First-principles data

According to DFT (PBEsol), SrBi3O6 in R-3 has a volume of 16.5 Å3/atom.
At the rev-vdW-DF2 level, SbSeBr in Pnma shows a volume of 28.9 Å3/atom.
According to DFT (r2SCAN), Mg2GaPN4 in Pc has a volume of 11.0 Å3/atom.
According to HSEsol, GaCrO3 in R-3 has a volume of 9.4 Å3/atom.
According to hybrid DFT (HSE06), AgCdGaTe3 in Cm has a volume of 32.4 Å3/atom.
At the r²SCAN+rVV10 level, SrTi2Bi2O in P4/mmm shows a volume of 22.8 Å3/atom.
At the DFT (r2SCAN) level, TcFe6Ge in Cmmm shows a volume of 12.4 Å3/atom.
According to r²SCAN+U, V3O4F2 in Pmn2_1 has a volume of 10.5 Å3/atom.
According to r²SCAN+rVV10, La3AlS6 in Cmc21 has a volume of 25.9 Å3/atom.
According to r²SCANh, KLaO2 in R-3m has a volume of 18.5 Å3/atom. In the lab, KLaO2 (R-3m) shows a volume of 18.49 Å³/atom (diffraction).
According to DFT (r2SCAN), Hf4MoN4 in I4/m has a volume of 12.3 Å3/atom.
According to hybrid DFT (HSE06), rutile SnO2 in P4_2/mnm has a volume of 12.0 Å3/atom. When it is measured, the volume is 11.91 Å³/atom (diffraction).